First-principles data

Q: What does PBEsol give for CoSi [Pnma] (+2.4% biaxial strain in the (001) plane)?
A: The volume per atom is 12 Å³/atom.

Task: estimate the PET-OMat-S (machine-learned potential) result for HgMgSiGeAs$_4$ [I-4].
Answer: Debye temperature from elastic constants 259.2 K

Task: estimate the HSE06 result for Hg4SSeTe2 [Amm2].
Answer: volume per atom 31 Å³/atom

Q: What does LDA give for Ta$_2$NbC$_2$ [R-3m]?
A: The volume per atom is 12 Å³/atom.

Task: estimate the HSE06 result for ZrPbO4 [I41md].
Answer: volume per atom 13 Å³/atom

Task: estimate the HSE12 result for CdPb$_2$S$_2$Se [P3m1].
Answer: volume per atom 25 Å³/atom

Task: estimate the rVV10 result for AgNi$_3$Co$_2$ [P4/mmm] (ε$_{biax}$ = +1.5% in the (001) plane).
Answer: theoretical bandgap energy 0.0 eV

Task: estimate the PBEsol result for Na$_2$BeI$_3$Br [Cm].
Answer: density 3.620 g cm⁻³, average nearest-neighbour interatomic distance 2.476 angstrom, length of lattice vector a 8.574 angstrom, cell length b 10.89 angstrom, cell length c 6.396 angstrom and β (conventional cell) 127.6 °

Task: estimate the PET-OMat-S (machine-learned potential) result for SiGe$_4$C [P3m1] (P = 4.5 GPa).
Answer: lowest zone-center optical phonon frequency (negative if imaginary) 58.47 cm⁻¹

Q: What does HISS give for Fe6BSi2 [P-62m]?
A: The density of states N(E) averaged over approximately E$_F$ ± 0.4 eV is 0.250 states/eV per atom, the spin polarization near E$_F$ is -16.63 % and the maximum local spin moment is 2.796 μ_B.

Task: estimate the PBEsol result for Pt$_5$Pd [C2/m].
Answer: E$_{form}$ 0.0 eV per atom

Q: What does PBEsol give for AgRh$_2$Ru [P3m1]?
A: The stiffness matrix element C13 is 154.5 GPa, the stiffness matrix element C33 is 357.9 GPa, the stiffness matrix element C44 is 52.95 GPa, the Poisson's ratio from the Hill-averaged bulk and shear moduli is 0.340, the polycrystalline P-wave velocity is 5.363 km s⁻¹ and the transverse acoustic velocity v$_T$ in polycrystalline form is 2.643 km s⁻¹.

Task: estimate the r2SCAN result for Al$_2$Ni$_3$Co [P2/m].
Answer: net magnetization 0.4 μB/atom

Task: estimate the bond-order (force field) result for Cd$_2$SeTe [R3m] (uniaxial strain ∥ [0001]: +2%, transverse dimensions constant).
Answer: E$_{strained}$ − E$_{unstrained}$ 2.732 meV atom⁻¹ and longitudinal stress in uniaxial tension (+) or compression (−) 1.385 GPa

Q: What does PBEsol give for GaCo$_2$Y$_3$ [P4/mmm] ((001) biaxial strain, ε$_∥$ = -2.25%, ε$_⊥$ = 0) (remark: without LO-TO splitting)?
A: The top zone-centre optical mode is 210 cm⁻¹.

Q: What does GAM give for Hf$_2$CB [P4/nmm]?
A: The volume per atom is 13 Å³/atom.

Q: What does r2SCAN give for SrBaH$_3$Br [C2/m]?
A: The length of lattice vector a is 16.60 angstrom, the cell length b is 4.295 angstrom, the cell length c is 7.493 angstrom, the density is 4.272 g cm⁻³, the average nearest-neighbour interatomic distance is 2.654 angstrom and the β (conventional cell) is 116.4 °.

Q: What does PBEsol give for HfZrCSe [R3m]?
A: The density is 9.547 g cm⁻³, the average nearest-neighbour interatomic distance is 2.405 angstrom, the length of lattice vector a is 3.402 angstrom, the cell length c is 18.78 angstrom and the mean Se-site bond distance (CN = 6) is 2.745 angstrom.

When ZnSnP2 (I-42d) is measured, the band gap is 1.66 eV (298 K, direct).
Task: estimate the HSEsol result for ZnSnP2 [P-4m2].
Answer: theoretical minimum direct energy gap 1.306 eV

Q: What does HSE06 give for Al$_3$GaBP$_5$ [R3m]?
A: The theoretical minimum direct energy gap is 1.660 eV and the hole effective mass (harmonic mean over directions) is 0.336 mₑ.

Task: estimate the PBEsol result for In$_2$PSb [Cm].
Answer: polycrystalline shear modulus in the Voigt-Reuss-Hill approximation 25.31 GPa, isotropic Young's modulus in the Voigt–Reuss–Hill (VRH) scheme 65.44 GPa, Poisson's ratio from the Hill-averaged bulk and shear moduli 0.293, estimated Vickers hardness (empirical correlation) 3.822 GPa, polycrystalline P-wave velocity 4.018 km s⁻¹ and transverse acoustic velocity v$_T$ in polycrystalline form 2.175 km s⁻¹

Q: What does HSE06 give for Lu2HfO5 [C2/c] (on the lattice of Lu2TiO5)?
A: The theoretical bandgap energy is 6.4 eV.

Task: estimate the HSE06 result for InHg$_2$AgSe$_2$S$_2$ [Cm].
Answer: theoretical bandgap energy 0.4 eV

Q: What does r2SCAN give for NaKGe$_2$H$_6$ [Pm]?
A: The mean clamped-ion dielectric constant is 3.666 and the long-wavelength index of refraction (isotropic average) is 1.915.

Q: What does LDA give for Ru$_3$ScC [Pm-3m]?
A: The theoretical bandgap energy is 0.0 eV.

Q: What does HSE06 give for Sc$_3$Sb$_2$S [P-3m1]?
A: The theoretical bandgap energy is 0.0 eV.

Q: What does PET-MAD-S 1.6 (machine-learned potential) give for PtAgSb [F-43m]?
A: The bulk modulus B is 129 GPa.

When Au2BaSb2 (P21/m) is measured, a = 4.899 Å (X-ray diffraction, on the paper's own axes).
Task: estimate the PBEsol result for Au$_2$BaSb$_2$ [P2$_1$/m].
Answer: length of lattice vector a 4.905 angstrom, cell length b 4.811 angstrom, cell length c 10.95 angstrom, density 9.960 g cm⁻³, average nearest-neighbour interatomic distance 2.875 angstrom and β (conventional cell) 90.97 °

Experiment gives NaF (Fm-3m) a = 4.62 Å (298 K, x-ray diffraction) and a density of 2.79 g/cm³ (villiaumite, cubic).
Task: estimate the r2SCAN result for rock-salt NaF [Fm-3m].
Answer: length of lattice vector a 4.595 angstrom, density 2.875 g cm⁻³, average nearest-neighbour interatomic distance 2.297 angstrom and mean bond length at the F site for 6-fold coordination 2.297 angstrom

Q: What does optB88-vdW give for ZrSeTe [P6$_3$mc]?
A: The volume per atom is 29 Å³/atom.

Task: estimate the MACE-MPA-0 (machine-learned potential) result for In$_2$Ge$_2$S$_7$ [Fd-3m].
Answer: volume per atom 21 Å³/atom

Q: What does LDA give for LuLiS$_2$ [R-3m] (remark: doubtful: it includes the strain energy of another functional's geometry)?
A: The E$_{form}$ is -2.0 eV per atom.